{"compound": "monoclinic BiSbSTe2", "space_group": "C2/m", "method": "PBE+D3", "V/N [A^3/atom]": 31.7}
{"compound": "CuSi2P3", "space_group": "P3m1", "method": "DFT-PBE", "V/N [A^3/atom]": 18.5}
{"compound": "Cd", "space_group": "Fm-3m", "method": "vdW-DF-C09", "V/N [A^3/atom]": 20.7, "observed": "Cd (P63/mmc): volume 21.59 Å³/atom (diffraction)"}
{"compound": "zinc-blende GaAs", "space_group": "F-43m", "method": "GFN1-xTB (tight binding)", "V/N [A^3/atom]": 24.1, "observed": "volume 22.59 Å³/atom (diffraction)"}
{"compound": "cubic SnHf", "space_group": "P213", "method": "DFT-PBEsol", "V/N [A^3/atom]": 21.9, "observed": "volume 21.88 Å³/atom (diffraction)"}
{"compound": "sulvanite (VCu3S4)", "method": "PET-OMat-S (machine-learned potential)", "V/N [A^3/atom]": 19.8, "observed": "volume 19.59 Å³/atom (diffraction)"}
{"compound": "cubic SnZrBa2O6", "space_group": "Fm-3m", "method": "MACE-MPA-0 (machine-learned potential)", "V/N [A^3/atom]": 15.0}
{"compound": "monoclinic NaH3SeO5", "space_group": "Cc", "method": "MACE-MPA-0 (machine-learned potential)", "V/N [A^3/atom]": 12.5}
{"compound": "rhombohedral SnSb2Se2Te2", "space_group": "R3m", "method": "PBE+D3(BJ)", "V/N [A^3/atom]": 28.9}
{"compound": "rock-salt tantalum carbide", "space_group": "Fm-3m", "method": "DFT-PBE", "V/N [A^3/atom]": 11.2, "observed": "volume 11.04 Å³/atom (diffraction)"}
{"compound": "trigonal In6As3Sb2P", "space_group": "P31m", "method": "DFT-PBEsol", "V/N [A^3/atom]": 29.7}
{"compound": "Rb4IrAuC4", "space_group": "P-3m1", "method": "DFT-PBE", "V/N [A^3/atom]": 27.7}